HSE06 gives Y4Ga2N [I4/mmm] an atomic volume of 23.4 A^3/atom.

PET-OMat-S (machine-learned potential) predicts that Ti6GaSb [Pm-3] has an atomic volume of 17.1 A^3/atom.

PET-OMAD-S (machine-learned potential) predicts that Sc4TiVNi6 [C2/m] (at 5 GPa) has an atomic volume of 13.9 A^3/atom.

r2SCAN+D3(BJ) predicts that NbVS5 [P2_1/m] has an atomic volume of 21.7 A^3/atom.

r2SCAN predicts that La4Zn4AsP3 [Imm2] has an atomic volume of 21.3 A^3/atom.

r2SCAN-L gives hexagonal diamond elemental tin an atomic volume of 35.6 A^3/atom. Experimentally, Sn (I41/amd) has a volume of 27.06 Å³/atom (298 K, diffraction).

r2SCAN predicts that RbGaSbH [P3m1] has an atomic volume of 26.4 A^3/atom.

PBEsol+D3(BJ) predicts that Nowotny–Juza lithium zinc arsenide (P = 1.5 GPa) has an atomic volume of 16.0 A^3/atom.